DFT results

crystal; space group; system; functional; remark; result; experimental value
HfIr3; Pm-3m; +2.4% biaxial strain in the (001) plane, other dimensions held; r²SCAN; -; lowest zone-center optical phonon frequency (negative if imaginary) 115.2 cm-1; -
Ba2CuO2Br; R-3m; -; PET-OMAD-S (machine-learned potential); -; "arithmetic mean of the Voigt and Reuss shear moduli 13.00 GPa; Young's modulus (Voigt–Reuss–Hill average) 35.45 GPa; c11 67.58 GPa; c12 37.66 GPa; c13 29.97 GPa; c33 61.31 GPa"; -
beta-cristobalite silica; I-42d; +0.75% equibiaxial strain in (001); BKS (force field); doubtful; volume per atom 17.0 Å³ per atom; unstrained SiO2 (P3221): volume = 12.56 Å³/atom (298 K, diffraction)
Nb3Mo; Fm-3m; -; RPBE; doubtful: it includes the strain energy of another functional's geometry; alloy formation energy referenced to the Im-3m phases of molybdenum and niobium -51.70 meV per atom; -
LaLiSi3; I4mm; -; r²SCAN; -; formation energy per atom -0.34 eV atom⁻¹; -
TiMoN2; Imm2; -2.4% equibiaxial strain in (001); GGA-PBE; -; volume per atom 9.5 Å³ per atom; -
SiGe; P-6m2; -; MACE-MPA-0 (machine-learned potential); -; volume per atom 21.8 Å³ per atom; -
hexagonal close-packed magnesium; -; (0001) in-plane biaxial strain of +1.5%, no out-of-plane cell relaxation; GGA-PBEsol; -; electron-phonon resistivity at 300 K 4.1 μΩ cm; unstrained Mg (HCP, P63/mmc): resistivity = 4.5 μΩ cm (298 K)
ZrSb; Fm-3m; -; PET-OMAD-S (machine-learned potential); without LO-TO splitting; highest Γ-point phonon frequency 210 cm-1; -
LuZnSn; F-43m; at the lattice parameters of LuAuSn; PET-OMAD-S (machine-learned potential); without LO-TO splitting; highest Γ-point phonon frequency 158 cm-1; -
Cu3Rh; Pm-3m; -; WC; doubtful: it includes the strain energy of another functional's geometry; alloy formation energy referenced to the Fm-3m phases of rhodium and copper 59.11 meV per atom; -
silver subfluoride (Ag2F); -; uniaxially strained by +1% along [1-100]; RPBE; -; "average DOS within approximately ±0.2 eV of the Fermi level 0.132 states/eV per atom; Drude ħω_p (rms average over x, y and z) 4.394 eV; direction-averaged ρλ 25.10 10⁻¹⁶ Ω m²; strain energy 0.152 meV per atom; longitudinal stress in uniaxial tension (+) or compression (−) 0.351 GPa"; -
TiTaC2; P4/mmm; at the lattice parameters of ZrTaC2; GGA-PBEsol; -; "ρ0λ within the basal plane 10.12 10⁻¹⁶ Ω m²; bulk resistivity × MFP, c direction 9.960 10⁻¹⁶ Ω m²"; -
RhCuAl2; P4/mmm; -; MACE-MPA-0 (machine-learned potential); -; compression modulus 151 GPa; -
Ga2AlSb3; Imm2; -; GGA-PBEsol; -; "lowest zone-center optical phonon frequency (negative if imaginary) 54.22 cm-1; isotropic average of the lattice thermal conductivity tensor at 300 K 31.41 W/m-K; direction-averaged lattice contribution to the thermal conductivity at 300 K with every element isotopically pure 32.15 W/m-K"; -
OsC2; Immm; at the lattice parameters of OsB2; GGA-PBEsol; -; "average DOS within approximately ±0.4 eV of the Fermi level 0.311 states/eV per atom; Drude ħω_p (rms average over x, y and z) 4.821 eV; direction-averaged ρλ 11.80 10⁻¹⁶ Ω m²"; -
cubic cesium potassium antimonide; -; -; PET-MAD-S 1.6+D3(BJ) (machine-learned potential); -; volume per atom 38.3 Å³ per atom; -
Li6BiSb; P4/mmm; periodic 1/1 multilayer; r²SCAN; -; "ρ_calc 4.308 g/cc; mean distance to the closest neighbouring atom 2.849 Å; c 6.605 Å; average distance d_avg from Sb to the 8 nearest atoms 2.842 Å; average distance d_avg from Bi to the 8 nearest atoms 2.871 Å"; -
rock-salt calcium sulfide; -; uniaxially strained by +1% along [001]; GGA-PBEsol; -; calculated direct gap Eg,dir 2.994 eV; unstrained CaS (NaCl type, Fm-3m): smallest direct gap = 5.34 eV (single crystal, 2 K, direct gap at X point)
InAu2Sb; P-6m2; -; optB88-vdW; -; formation energy per atom -0.11 eV atom⁻¹; -
O3-NaRhO2; -; -; SCAN; -; formation energy per atom -1.47 eV atom⁻¹; -
MgGeN2 (magnesium germanium nitride); P3m1; -; PET-MAD-S 1.6 (machine-learned potential); -; volume per atom 12.0 Å³ per atom; -
ZrTaC2; P4/nmm; 2 + 2 superlattice; GGA-PBEsol; -; electron-phonon resistivity at 300 K 22.2 μΩ cm; -
ordered GaP0.25As0.75; P-43m; -; GFN1-xTB (tight binding); -; volume per atom 23.6 Å³ per atom; -